DFT results

With r2SCAN+rVV10, we obtain for Cs$_3$VSe$_4$ in Pnma a volume of 37 Å³ per atom. Calculations on WSBr$_4$ in I4 with r2SCAN+rVV10 yield a volume of 30 Å³ per atom. In experiments on WSBr4 (P21/c), the volume is 29.21 Å³/atom (diffraction). With DFT-HSE06, we obtain for Sc$_2$Ti$_2$O$_7$ in C2/m a volume of 13 Å³ per atom. Calculations on CsK$_5$Te$_3$ in P3m1 with r2SCAN+rVV10 yield a volume of 47 Å³ per atom. With DFT-r2SCAN, we obtain for Li8Co3S8 in R3m a volume of 18 Å³ per atom. Calculations on SrCuFeS$_3$ in Cmcm with DFT-r2SCAN yield a volume of 19 Å³ per atom. With DFT-r2SCAN, we obtain for ReIr in Pmma a volume of 14 Å³ per atom. With DFT-r2SCAN, we obtain for HfHg in Imma a volume of 21 Å³ per atom. Calculations on NaMo3S3 in P63/m with DFT-r2SCAN yield a volume of 19 Å³ per atom. Calculations on Na$_3$MoSe$_3$ in R$\bar{3}$ with DFT-r2SCAN yield a volume of 27 Å³ per atom. With r2SCAN+rVV10, we obtain for Au3TeBr in P21/m a volume of 27 Å³ per atom. With DFT-PBE, we obtain for Er$_3$Mg$_2$ in I4/mmm (spin-restricted) a volume of 28 Å³ per atom.